DFT results

| Formula | Symmetry | Functional | Remark | Conduction-band effective mass [mₑ] | measured |
|---|---|---|---|---|---|
| Sc2InGa2N5 | I4mm | HSEsol | - | 0.35 | - |
| SrLiAuGeS2Se2 | P1 | rev-vdW-DF2 | - | 0.42 | - |
| CdSbCl | P2_1/m | r2SCAN+D3(BJ) | doubtful: it relaxed to a cell whose proportions differ from the given one's by over 8% | 0.23 | - |
| CaAg2Se2 | P-3m1 | hybrid DFT (HSE06) | - | 0.15 | - |
| CuAu-type copper indium disulfide | - | r2SCAN+SOC | doubtful: the gap is so narrow that the bands may be inverted | 0.08 | CuInS2 (I-42d): electron mass 0.16 m_e |
| AgHg2GaSe4 | I-42m | hybrid DFT (HSE06) | - | 0.05 | - |
| LaGaOSe2 | Pbcm | DFT (r2SCAN) | - | 0.77 | - |
| Mg2BeHgZn2Te6 | C2 | DFT (LDA) | - | 0.11 | - |
| RaTe3 | P-42_1m | mBEEF | - | 0.59 | - |
| Sr4N2HCl | R-3m | r2SCAN+D3(BJ)-ATM | - | 0.81 | - |
| CdHgZn3S5 | R3m | r2SCAN-L | - | 0.15 | - |
| LuAlB2O6 | R-3 | DFT (r2SCAN) | - | 1.35 | - |
| Sr2TiPbO6 | C2/m | SOGGA | - | 0.39 | - |
| In2ScAlO6 | R-3 | r2SCAN+rVV10 | - | 0.35 | - |
| KNaTe | P-62m | r2SCAN+D4 | - | 0.24 | - |
| RbLiH2Cl4 | I422 | DFT (r2SCAN) | - | 0.50 | - |
| calcium trisulfide | Aea2 | PBEsol+D3(BJ) | - | 0.58 | - |
| Ca3Sn2PbTe6 | C2/m | DFT (PBEsol) | - | 0.11 | - |
| K4Ba4As3P | P-43m | PBEsol+D3(BJ) | - | 0.23 | - |
| Mg3BeN2O | P4/mmm | hybrid DFT (HSE06) | - | 0.28 | - |
| CsRbSe | F-43m | rSCAN | - | 0.33 | - |
| Zn2SnSe3S | Cm | SG4 | - | 0.14 | - |
| HfZr2GeC4 | P3m1 | DFT (PBEsol) | - | 0.51 | - |
| B4P2AsSb | P3m1 | mBEEF | - | 0.35 | - |
| CaSb2SnO6 | R3 | TM | doubtful | 0.81 | - |
| K3Au2Br | P4/mmm | DFT (r2SCAN) | - | 0.32 | - |
| Sc2AlN3 | Pmmm | PBEsol+SOC | - | 0.19 | - |
| CsGaSe2 | C2/c | r2SCAN+D3(BJ) | doubtful | 0.69 | - |
| RaMgSbH | P3m1 | r2SCAN+SOC | - | 0.29 | - |
| RbLi2BiBr5Cl | P1 | DFT (r2SCAN) | - | 0.93 | - |
| lanthanum tungsten nitride | Cmcm | HLE16 | doubtful | 6.08 | - |
| I2BrF | C2/m | BEEF-vdW | - | 1.84 | - |